Simulation summary

With PET-MAD-S 1.6 (machine-learned potential), we obtain for baria (P6$_3$/m) an isotropic average of the lattice thermal conductivity tensor at room temperature of 2.251 W/m·K, a lattice thermal conductivity perpendicular to the c axis at room temperature of 1.404 W/m·K, a lattice thermal conductivity parallel to c (300 K) of 3.946 W/m·K and an isotropic average of the lattice thermal conductivity tensor at room temperature in the absence of isotopic disorder of 2.255 W/m·K. In experiments on BaO (Fm-3m), the thermal conductivity is 3 W/(m K) (300 K, experimental value quoted from Landolt-Börnstein), the thermal conductivity is 3 W/(m K) (ceramic, 298 K) and the thermal conductivity is 2.3 W/(m K) (300 K).
Calculations on HfTa2Pt2S10 (C2/m) (+1.5% biaxial strain in the (100) plane, other dimensions held) with rVV10 yield a density of states within about 0.4 eV of the Fermi energy of 0.347 states/eV per atom, a total energy per atom referenced to zero strain of 4.783 meV per atom and a ⟨σ$_∥$⟩ (tension positive) of 2.333 GPa.